Computed values

DFT-PBE predicts that ordered Li<sub>2</sub>Se<sub>0.5</sub>S<sub>0.5</sub> in R-3m (SL with (m, n) = (1, 1)) has a bulk modulus B<sub>0</sub> of 37 GPa.

DFT-PBEsol predicts that rock-salt ScAs in Fm-3m has a bulk modulus B<sub>0</sub> of 93 GPa.

SevenNet-l3i5 (machine-learned potential) predicts that TiMo<sub>3</sub> in P2/m has a bulk modulus B<sub>0</sub> of 216 GPa.

DFT-PBEsol gives InAlPAs in P3m1 (ε<sub>biax</sub> = +1.5% in the (0001) plane) a bulk modulus B<sub>0</sub> of 63 GPa.

PET-MAD-S 1.6 (machine-learned potential) gives ordered Sc<sub>0.5</sub>In<sub>0.5</sub>N in P4/mmm a bulk modulus B<sub>0</sub> of 195 GPa.

SevenNet-0 (machine-learned potential) predicts that CaZnO<sub>2</sub> in I4<sub>1</sub>/amd has a bulk modulus B<sub>0</sub> of 119 GPa.

PET-OMAD-S (machine-learned potential) gives diamond-cubic Ge in Fd-3m (at 4.5 GPa) a bulk modulus B<sub>0</sub> of 84 GPa. Measurements on Ge (diamond, Fd-3m) at ambient pressure find a bulk modulus of 75 GPa (single crystal, adiabatic).

GFN1-xTB (tight binding) gives MoSi<sub>3</sub>C<sub>4</sub> in P3m1 a bulk modulus B<sub>0</sub> of 165 GPa.

DFT-PBEsol predicts that AlCu in P6<sub>3</sub>/mmc has a bulk modulus B<sub>0</sub> of 123 GPa.

PET-OMAD-S (machine-learned potential) predicts that Nb<sub>2</sub>FeRuSb<sub>2</sub> in P-4m2 has a bulk modulus B<sub>0</sub> of 172 GPa.

DFT (LDA) gives ZrTaCN in P4/mmm a bulk modulus B<sub>0</sub> of 318 GPa.

DFT-PBEsol predicts that silver gallium telluride in I-42d has a bulk modulus B<sub>0</sub> of 49 GPa. When AgGaTe2 (I-42d) is measured, the bulk modulus is 41.21 GPa (powder).